Calculated properties

marcasite FeS2 in Pnnm / PET-MAD-S 1.6 (machine-learned potential) / compression modulus 150 GPa [expt.: bulk modulus 146.5 GPa (powder, high-pressure X-ray diffraction)]
Sr3Zr2SnO9 in P4/mmm / PBE / compression modulus 149 GPa
PtAs2 in Pa-3 / MACE-MPA-0 (machine-learned potential) / compression modulus 141 GPa [expt.: bulk modulus 224 GPa (cubic pyrite, powder, synchrotron X-ray diffraction in diamond anvil cell)]
fcc In / LDA / compression modulus 51 GPa [expt.: In (I4/mmm): bulk modulus 41.1 GPa (300 K)]
TiHfCSi in R3m / SevenNet-l3i5 (machine-learned potential) / compression modulus 169 GPa
Ag2TaNbO6 in R3 / MACE-MPA-0 (machine-learned potential) / compression modulus 123 GPa
SnGe in F-43m / PBE / compression modulus 43 GPa
CdZnP4 in F222 / PET-OMat-S (machine-learned potential) / compression modulus 47 GPa
Al8As7P in Pmm2 / PBEsol / compression modulus 74 GPa
NaLaHf2O6 in P4/mmm / SevenNet-l3i5 (machine-learned potential) / compression modulus 170 GPa
RhTi5Al6 in P4/mmm / MACE-MPA-0 (machine-learned potential) / compression modulus 130 GPa
IrWO5 in Amm2 / PET-MAD-S 1.6 (machine-learned potential) / compression modulus 209 GPa
MgHfInC in P-6m2 / SevenNet-l3i5 (machine-learned potential) / compression modulus 72 GPa
InI in Pm-3m / PBE / compression modulus 18 GPa
HfZr3O8 in Immm / SevenNet-l3i5+D3(BJ) (machine-learned potential) / compression modulus 206 GPa
InGaAlP3 in P3m1, cell parameters taken from InGaAlAs3 / PBEsol / compression modulus 45 GPa